Calculated properties

Crystal & Space group & Case & Theory & Result & experimental value \\
\hline
In3SbSe2 & I4/mmm & - & r²SCAN+rVV10 & volume 25.7 Å³/atom & - \\
ZnRuO4 & P2/c & - & DFT-r2SCAN & calculated least direct gap 0.17 eV; calculated band gap with spin-orbit coupling 0.08 eV & - \\
chalcopyrite LiInTe2 & I-42d & - & r²SCAN+rVV10 & calculated Kane energy of the transition across the least direct gap 2.78 eV & - \\
In2S & P-3m1 & - & PBEsol with the coupling to phonons & Sommerfeld coefficient γ 4.16 mJ/(mol K²) & - \\
CuAl3As2Se2 & P-4m2 & - & r²SCAN+rVV10 & calculated least direct gap 1.36 eV & - \\
CaGa2Te4 & Cccm & temperature: 300 & DFT-HSE06 & lattice thermal conductivity along c at 300 K by the Boltzmann equation in HSE06 0.74 W/(m K) & - \\
LaPtAg & Cmcm & - & DFT-r2SCAN & net magnetic moment 0.00 μB/atom & - \\
Li2BaMg2Ge2 & R-3m & (01-15)-oriented surface & r²SCAN+rVV10 & work function 2.97 eV & - \\
K2CuSb & Cmcm & - & DFT-r2SCAN & bulk modulus 20 GPa & - \\
KSmPdO3 & C2/m & - & DFT-HSE06 & density 6.21 g/cm³; energy above competing phases -23 meV/atom & - \\
Co2TeSeBr2 & Pmm2 & - & r²SCAN+rVV10 & calculated band gap 0.00 eV & - \\
D019 Fe3Sn & P6_3/mmc & - & r²SCAN+rVV10 & largest atomic moment 2.76 μB; magnetisation 1.65 T; size of the spin polarisation at Fermi level 33 %; lead of parallel spins over the best other order 49 meV per magnetic atom & ordered moment = 2.27 μB (single crystal, for Fe, 2 K, SQUID saturation magnetisation per Fe), saturation magnetisation = 1.48 T (300 K) \\
SrPdIn2 & Cmcm & - & r²SCAN with the coupling to phonons & Sommerfeld coefficient γ in r2SCAN, with any correction for spin-orbit coupling 5.39 mJ/(mol K²) & - \\
Lu2CdSe4 & Fd-3m & - & phonons at Γ and the response to a field (r²SCAN+rVV10) & static permittivity, as AMSET was given it 13.2; polar phonon's effective energy 24 meV & - \\
Zn4SeS3 & R3m & - & DFT-HSE06 & calculated least direct gap 2.64 eV; density 4.37 g/cm³; energy above competing phases 10 meV/atom & - \\
Zr4NiCu & I422 & (112)-oriented surface, nonmagnetic calculation & DFT-r2SCAN & work function 3.65 eV & - \\